Calculated properties

Within HSE, BaCa3BiTe2Br (Immm) is found to have a formation energy from the elements of -1.7 eV atom⁻¹.
Within GGA-PBEsol, ordered Mg0.8Zn0.2S0.8Te0.2 (I-4) is found to have a Debye temperature from elastic constants of 291.0 K.
Within r²SCAN, Pd2Si (P4/nmm) is found to have a mean density of states in a window of roughly ±0.4 eV centred on E_F of 0.159 states/eV per atom.
CuZr4 (I4/mmm) was studied in DFT-LDA, where its calculated bandgap energy equals 0.0 eV.
Within sX-LDA, delafossite ScCuO2 (R-3m) (-3.6% uniaxial strain along [0001]) is found to have a calculated bandgap energy of 4.0 eV. Measurements on unstrained ScCuO2 (3-layer polytype, R-3m) find an optical gap of 3.88 eV (powder, UV-vis absorption spectra).
Within GGA-PBEsol, Cs2CdZnF6 (Fm-3m) is found to have an average electronic part of the relative permittivity of 2.795, a directionally averaged long-wavelength refractive index of 1.672 and a birefringence (n_e − n_o) of 0.000.
Within RPA@PBEsol, Co4Ga3Hf (Im-3m) (remark: doubtful: it includes the strain energy of another functional's geometry) is found to have a ΔH_mix relative to CoGa (Pm-3m) and CoHf (Pm-3m) of -8.887 meV/atom.
Within B3PW91, HgTe (F-43m) (ε_[110] = -1.5%, uniaxial) is found to have an average volume per atom of 36 Å³ per atom. In experiments on unstrained HgTe (F-43m), the volume is 33.50 Å³/atom (diffraction).
Within optB88-vdW, AgScZn2 (Fm-3m) is found to have a mean density of states in a window of roughly ±0.2 eV centred on E_F of 0.396 states/eV per atom and a Fermi velocity averaged over the Fermi surface of 5.727 10⁵ m/s.
Within r2SCAN+rVV10, Hf2Zr2TiCrN6 (C2) (remark: not the ground state) is found to have a net spin moment of 0.3 μB/atom.
Within PET-OMat-S (machine-learned potential), Br5CrLi2O (Cm) (remark: without LO-TO splitting) is found to have a top zone-centre optical mode of 902 cm⁻¹.
AgAlS2 (P3m1) (-1.5% biaxial strain in the (0001) plane) was studied in r²SCAN, where its lowest optical-branch frequency at the BZ center (negative for an imaginary mode) equals 34.28 cm⁻¹, its average electronic part of the relative permittivity equals 6.905, its directionally averaged long-wavelength refractive index equals 2.628 and its birefringence (n_e − n_o) equals 0.221. As measured, unstrained AgAlS2 (chalcopyrite, I-42d) has a refractive index of 2.3.
Within PET-OMat-S (machine-learned potential), InRh2Sn3 (Fmm2) is found to have an average volume per atom of 20 Å³ per atom.
Within HSE, double perovskite Ba2ScNbO6 (Fm-3m) is found to have a calculated bandgap energy of 4.2 eV.
Ag3IrAu2 (P4/mmm) was studied in PET-OMAD-S (machine-learned potential), where its incompressibility equals 159 GPa.
Within r2SCAN+D3(BJ), Cs2CdZrO4 (I-4) is found to have an average electronic part of the relative permittivity of 3.314, a directionally averaged long-wavelength refractive index of 1.821 and a birefringence (n_e − n_o) of -0.048.